Computed values

formula & space group & case & functional & result & expt. \\
\hline
InGa5AlAs7 & R3m & - & DFT-HSE06 & calculated smallest direct gap 1.011 eV; hole mass (harmonic mean over directions) 0.209 m_e & - \\
cadmium sulphide (CdS) & Pmmn & - & MS-B86bl & calculated smallest direct gap 1.580 eV & CdS (P63mc): band gap = 2.42 eV \\
tetragonal potassium azide & - & - & HISS+SOC & calculated smallest direct gap 6.074 eV & - \\
zinc silicate (Zn$_{2}$SiO$_{4}$) & I$\bar{4}$2m & +1% axial strain along [001] at fixed cross-section & PBE0 & calculated smallest direct gap 5.831 eV & unstrained Zn2SiO4 (willemite, R-3): band gap = 5.4 eV \\
Sr$_{3}$PtO$_{4}$ & I4/mmm & - & RS-DDH & calculated smallest direct gap 4.262 eV & - \\
ordered Mg$_{0.4}$Zn$_{0.6}$Se$_{0.8}$Te$_{0.2}$ & Imm2 & under an applied pressure of 4 GPa & DFT-PBEsol & calculated smallest direct gap 1.451 eV & - \\
ZnSiAsP & I212121 & - & DFT-r2SCAN & calculated smallest direct gap 1.490 eV & - \\
Ga$_{2}$AlP$_{3}$ & I$\bar{4}$m2 & under an applied pressure of 1.5 GPa & LMBJ & calculated smallest direct gap 2.533 eV & - \\
Rb$_{2}$HgSe & Fm$\bar{3}$m & - & DFT-r2SCAN & calculated smallest direct gap 2.394 eV & - \\
magnesium telluride (MgTe) & F$\bar{4}$3m & uniaxial [001] strain of +1.6% & DSH & calculated smallest direct gap 3.669 eV & unstrained MgTe (F-43m): band gap = 3.67 eV (2 K) \\
RhBiSe & P213 & at 10 GPa & r²SCAN+rVV10 & calculated smallest direct gap 0.890 eV & - \\
HgBe$_{4}$S$_{5}$ & I$\bar{4}$m2 & - & DFT-r2SCAN & calculated smallest direct gap 2.460 eV & - \\